First-principles data

double perovskite Cs2AgInF6 (Fm-3m) by PW91 => bulk modulus 41 GPa
trigonal CdCu3O4 (P3m1, no. 156) by DFT (PBEsol) => E_form -0.55 eV atom⁻¹
K2TaNbO6 (P4mm), -1% biaxial strain in the (001) plane by vdW-DF-C09 (remark: doubtful) => average electron effective mass 0.39 mₑ
HfWO5 (Pm), +3% biaxial strain in the (100) plane, other dimensions held by DFT (PBEsol) => ΔE vs. the undeformed cell 24.88 meV per atom, average in-plane normal stress (+ tensile, − compressive) 9.776 GPa
half-Heusler YNiBi (F-43m, no. 216) by DFT (PBEsol) => Voigt–Reuss–Hill shear modulus 55.16 GPa, modulus of elasticity (Hill average) 137.5 GPa, elastic modulus C11 184.8 GPa, elastic modulus C12 43.19 GPa, elastic modulus C44 46.63 GPa, Voigt-Reuss-Hill Poisson ratio ν_VRH 0.246
tetragonal MgLaYO4 (I4mm, no. 107) by SevenNet-0 (machine-learned potential) => lowest zone-center optical phonon frequency (negative if imaginary) -111.6 cm^-1
Hg6SeTe5 (P3m1) by PET-OMat-S (machine-learned potential) => V/N 36.0 A^3/atom
monoclinic AlCl3 (C2/m, no. 12), (001) in-plane biaxial strain of -0.75% by HSE06@PBE => theoretical Eg^dir 6.675 eV
orthorhombic Ta3Zr5Si8 (Pmm2, no. 25) by DFT (PBE) => V/N 17.5 A^3/atom
alpha-NaAlO2 (R-3m, no. 166), -1% axial strain in the [1-100] direction by DFT (PBEsol) (remark: doubtful) => directionally averaged hole effective mass (harmonic mean) 1.055 mₑ
rhombohedral PbSrNF (R3m, no. 160), lattice parameters set to BaSrNF values by DFT (PBEsol) => directionally averaged hole effective mass (harmonic mean) 1.444 mₑ
trigonal TiZr2S3Se3 (P3m1, no. 156) by rev-vdW-DF2 => V/N 22.6 A^3/atom
simple cubic Si by DFT (r2SCAN) => V/N 16.1 A^3/atom [experiment: Si (Fd-3m): volume 20.02 Å³/atom (298 K, diffraction)]
hexagonal ordered W0.5Mo0.5SSe (P-6m2, no. 187), uniaxial [1-100] strain of +2%, laterally clamped by GW (G0W0 from PBE) (remark: doubtful) => theoretical Eg 1.13 eV [experiment: W0.5Mo0.5SSe (alloy, P63/mmc): optical gap 1.74 eV (nanostructure, UV-Vis absorbance)]
Mg2HfSiO6 (R3) by DFT (PBE) => calculated density 5.676 g cm⁻³, mean nearest-neighbor separation 1.896 Å, unit cell dimension a 5.102 Å, c 13.68 Å, average distance from the Hf site to its 6 nearest neighbors 2.103 Å
tetragonal Na2Ti2Sb2O (I4/mmm, no. 139), +2.4% (001) biaxial strain, out-of-plane dimension fixed by DFT (PBE) => DOS near EF (about ±0.2 eV) 0.515 states/eV per atom, spin polarization near EF -13.15 %, highest spin moment of any atom 0.251 μB, ΔE vs. the undeformed cell 11.68 meV per atom, average in-plane normal stress (+ tensile, − compressive) 3.544 GPa
gamma-InSe (R3m, no. 160), -1% axial strain in the [0001] direction by PBE+D3(BJ) => ΔE vs. the undeformed cell 0.288 meV per atom, uniaxial tensile stress (negative in compression) -0.316 GPa
WC-type CrC by DFT (PBE) => DOS near EF (about ±0.2 eV) 0.325 states/eV per atom, average band velocity magnitude at EF 3.614 10⁵ m/s
tetragonal CdSnAs2 (P-4m2, no. 115) by DFT (PBEsol) => calculated density 5.642 g cm⁻³, mean nearest-neighbor separation 2.623 Å, unit cell dimension a 4.278 Å, c 6.126 Å, shortest Sn–X distance (X any atom) 2.647 Å [experiment: CdSnAs2 (chalcopyrite, I-42d): density 5.72 g/cm³]
orthorhombic FeTeSe (Pmn2_1, no. 31), -0.75% axial strain in the [010] direction by DFT (PBEsol) => theoretical Eg^dir 0.520 eV
rhombohedral ordered Sr0.5Ca0.5Te (R-3m, no. 166) by DFT (LDA) => calculated density 4.894 g cm⁻³, mean nearest-neighbor separation 3.163 Å, unit cell dimension a 4.511 Å, c 22.12 Å, average distance from the Te site to its 6 nearest neighbors 3.192 Å
orthorhombic AlGa2N3 (Cmcm, no. 63) by HSE06@PBE => theoretical Eg^dir 2.948 eV [experiment: AlGa2N3 (alloy, P63mc): band gap 4.09 eV (film, photoluminescence peak)]
monoclinic Hf4AuCuAl6 (C2/m, no. 12) by MACE-MPA-0 (machine-learned potential) => Voigt–Reuss–Hill shear modulus 83.86 GPa, modulus of elasticity (Hill average) 210.8 GPa, Voigt-Reuss-Hill Poisson ratio ν_VRH 0.257, polycrystalline longitudinal sound velocity 5.288 km/s, shear sound speed (polycrystalline) 3.025 km/s, Debye temperature from elastic constants 387.9 K
trigonal ordered ZnSe0.5Te0.5 (P3m1, no. 156), -1.5% (11-20) biaxial strain, out-of-plane dimension fixed by DFT (PBEsol) (remark: without LO-TO splitting) => top zone-centre optical mode 227 cm^-1
triclinic ordered Si0.5Ge1.5N2O (P1, no. 1), -1.6% axial strain in the [010] direction by PBE+D3(BJ) => average electron effective mass 0.39 mₑ
3C-SiC, +2% (111) biaxial strain, out-of-plane dimension fixed by GW (G0W0 from PBE) => theoretical Eg^dir 5.368 eV [experiment: unstrained SiC (3C, F-43m): smallest direct gap 6.0 eV (298 K)]
trigonal ordered TiS1.5Se0.5 (P3m1, no. 156), (0001) in-plane biaxial strain of -0.75% by rev-vdW-DF2 => unit cell dimension a 3.389 Å, c 11.59 Å, calculated density 3.900 g cm⁻³, mean nearest-neighbor separation 2.435 Å, minimum distance from Ti to its nearest neighbors 2.394 Å, d_max from Ti to its first coordination shell 2.560 Å
monoclinic ZrGeSi4O12 (C2, no. 5) by DFT (PBEsol) => V/N 14.2 A^3/atom
rhombohedral Li2PNbS6 (R3, no. 146), uniaxial [1-100] strain of +2%, laterally clamped by optB88-vdW => theoretical Eg^dir 0.947 eV
rhombohedral PbRuO3 (R3m, no. 160), lattice parameters set to PbZrO3 values by DFT (PBE) (remark: doubtful) => DOS near EF (about ±0.2 eV) 0.528 states/eV per atom, spin polarization near EF -51.02 %
Au4PbP10 (R3m) by DFT (LDA) (remark: doubtful: the gap is so narrow that the bands may be crossed or inverted) => theoretical Eg 0.11 eV
orthorhombic ordered GeS0.5Se0.5 (Pmn2_1, no. 31), (010) in-plane biaxial strain of -1% by DFT (LDA) => directionally averaged hole effective mass (harmonic mean) 0.263 mₑ